Computed values

Mn3 Pt1 (Pm-3m, No. 221) | HSEsol | DOS within ~0.4 eV of E_F: 0.440 states/eV per atom | spin polarisation near the Fermi level: -45.67 % | largest atomic spin magnetic moment: 4.316 μ_B; vs expt.: ordered moment = 3 μB (for Mn, give or take 0.3, at 77 K, by neutron diffraction, on a powder)
Co1 I1 Te1 (C2/m, No. 12), free-standing 2D crystal, 1 layer | HSE06 | E_vac − E_CBM: 3.92 eV
In7AlAs5Sb3 (Pm), Te substituting for As (site 1 of 5), 1 in 10 | r2SCAN+rVV10 (remark: doubtful) | substitution energy: 0.43 eV
Co1 Ga2 (P21/m, No. 11), cadmium atom occupying a gallium lattice site (11-fold site), 1 in 24 | optB88-vdW (remark: doubtful: it includes the strain energy of another functional's geometry) | substitution energy: 0.77 eV
Ba2 Co1 Cu2 O2 S2 (I4/mmm, No. 139) | PBEsol | DOS within ~0.4 eV of E_F: 0.439 states/eV per atom | spin polarisation near the Fermi level: -51.25 % | largest atomic spin magnetic moment: 1.661 μ_B; vs expt.: ordered moment = 4.5 μB (for Co, 5 K, powder neutron diffraction)
Ge2 Ru2 Y1 (I4/mmm, No. 139) | PET-OMat-S (machine-learned potential) | V/N: 17.9 Å3/atom; vs expt.: volume = 17.56 Å³/atom (diffraction)
C1 Se1 Ti1 Zr1 (P63mc, No. 186), neutral titanium antisite on the zirconium site, 32-atom cell, from the pure elements | r2SCAN+SOC | energy of formation: 0.45 eV
YAuAgIn (F-43m) | PBEsol | ΔE_f: -0.59 eV/atom
Cd2 Hg1 S1 Se2 (Cmc21, No. 36), (010) surface, 7.4 Å film | r2SCAN | E_vac − E_VBM: 5.92 eV
Sr2MgIn3Al4 (P-4m2), Ga substituting for Al (site 1 of 3), 1 in 16 | HSE06 | DOS within ~0.4 eV of E_F: 0.223 states/eV per atom
Hg1 Se1 (Pmn21, No. 31) | PBEsol | theoretical bandgap energy: 0.31 eV; vs expt.: Hg1 Se1 (F-43m): band gap = 0.0 eV (zero-gap material)
MnCoPt2Ni2 (P2/m), (001) surface, 12.7 Å film | r2SCAN | DOS within ~0.2 eV of E_F: 0.590 states/eV per atom | spin polarisation near the Fermi level: -40.85 % | largest atomic spin magnetic moment: 3.813 μ_B